Simulation summary

[GGA-PBEsol] alpha′-CoFe, (110) surface plane, d_slab = 5.9 Å: calculated band gap Eg = 0.00 eV; vs measured: bulk CoFe (phase not stated): band gap = 0 eV (metallic, no gap)
[r²SCAN+D3(BJ)] HgZnSe2 [P63mc], (10-10) surface, 10.8 Å film: calculated band gap Eg = 0.81 eV
[r²SCAN+D3(BJ)] SnGe2O6 [C2]: calculated band gap Eg = 3.10 eV
[HSE06@PBE] BiAsSeTe₂ [R3m, rhombohedral], 2D slab, thickness of 3 layers: calculated band gap Eg = 0.48 eV
[GGA-PBE] RuSe₂ [Pnnm, orthorhombic], (100) surface plane, d_slab = 9.8 Å: calculated band gap Eg = 0.00 eV; vs measured: bulk RuSe2 (Pa-3): optical gap = 1.0 eV (298 K)
[HSE06 hybrid DFT] tetragonal LaVO₄, (110) surface plane, d_slab = 5.3 Å: calculated band gap Eg = 4.88 eV; vs measured: LaVO4 (P21/c): optical gap = 3.4 eV (roughly, from a Tauc plot that assumes an indirect gap, at room temperature, by diffuse reflectance, on a polycrystal)
[GGA-PBEsol] Ta₅MoC₆ [C2/m, monoclinic]: calculated band gap Eg = 0.00 eV
[DFT-LDA] Sn₂SbS₂I₃ [Cmc2₁, orthorhombic], 2D slab, 1-layer slab: calculated band gap Eg = 1.08 eV; vs measured: bulk Sn2SbS2I3 (orthorhombic, Cmcm): band gap = 1.77 eV